DFT results

crystal & symmetry & case & method & remark & result & observed \\
\hline
Ti$_{2}$SrBaO$_{6}$ & P4mm & +3% biaxial strain in the (001) plane, other dimensions held & PBE0 & - & calculated bandgap energy 3.94 eV & Ba0.5Sr0.5TiO3 (alloy, Pm-3m): optical gap 3.96 eV (film) \\
Ge$_{5}$Sn$_{3}$ & P3m1 & - & DFT-PBE & - & enthalpy of formation 0.05 eV atom⁻¹ & - \\
Al2BiAs & P-4m2 & - & DFT-PBE & - & elastic modulus C$_{44}$ 36.43 GPa; ν (Hill average) 0.258; isotropic aggregate V$_{P}$ 4.213 km s⁻¹; transverse acoustic velocity v$_{T}$ in polycrystalline form 2.408 km s⁻¹; Debye temperature from elastic constants 262.2 K & - \\
AgCl & P63mc & - & MACE-MPA-0 (machine-learned potential) & - & mean atomic volume 28.1 Å³ per atom & AgCl (Fm-3m): volume 21.33 Å³/atom (diffraction) \\
SbF$_{3}$ & Fm$\bar{3}$m & - & DFT-PBE & - & density 6.451 g cm⁻³; mean nearest-neighbour distance 2.463 Å; lattice constant a 5.688 Å; mean bond length between the Sb site and its 8 nearest neighbours 2.463 Å & SbF3 (orthorhombic, Ama2): density 4.379 g/cm³ (294 K) \\
Cu$_{3}$CdO$_{4}$ & Pm & - & PET-OMat-S (machine-learned potential) & - & mean atomic volume 12.5 Å³ per atom & - \\
Nb4AsP3 & P1 & - & DFT-PBE & - & relative energy E$_{rel}$ (reference: C2 ordering) -3.371 meV atom⁻¹ & - \\
Rb3LiGe4 & #62 & - & PBE+D3(BJ) & - & mean atomic volume 31.5 Å³ per atom & - \\
AlBiTiScO$_{6}$ & R3 & +0.8% biaxial strain in the (0001) plane & DFT-PBEsol & - & lattice constant a 5.435 Å; c-axis lattice parameter 13.41 Å; density 6.169 g cm⁻³; mean nearest-neighbour distance 1.990 Å; shortest Bi–neighbor distance in the first coordination shell 2.283 Å; maximum distance from Bi to its first-shell neighbors 2.283 Å & - \\
Ti$_{3}$SrBa$_{2}$O$_{9}$ & Pmm2 & -1% uniaxial strain along [010] & rigid-ion Morse (force field) & doubtful & lowest zone-center optical phonon frequency (negative if imaginary) 102.4 cm^-1 & - \\
Cd$_{4}$S$_{3}$Se & P3m1 & -1.5% biaxial strain in the (0001) plane, other dimensions held & DFT-PBE & - & harmonic mean of the directional hole effective masses 0.318 m_0; strain energy E$_{s}$ 5.373 meV atom⁻¹; average in-plane stress (tensile positive) -1.874 GPa & - \\
SnSeTe & - & nanosheet & DFT (LDA) & doubtful & E$_{vac}$ − E$_{F}$ 5.38 eV & - \\
C15 Ni$_{2}$Zr & - & at 6 GPa & DFT-PBEsol & - & mean atomic volume 13.1 Å³ per atom & Ni2Zr (Fd-3m) at ambient pressure: volume 13.78 Å³/atom (diffraction) \\
Ru$_{2}$MoTi & P4/mmm & - & DFT-PBEsol & - & density 10.08 g cm⁻³; mean nearest-neighbour distance 2.619 Å; lattice constant a 2.959 Å; c-axis lattice parameter 6.513 Å; mean bond length between the Mo site and its 14 nearest neighbours 2.865 Å & - \\
B1 YSe & - & -1% biaxial strain in the (001) plane & DFT-PBEsol & - & calculated bandgap energy 0.00 eV & unstrained YSe (Fm-3m): band gap 0 eV (a metal, no gap) \\
LiCuCl2 & R-3m & at 6 GPa & DFT-r2SCAN & - & electron band mass 0.42 m_0 & - \\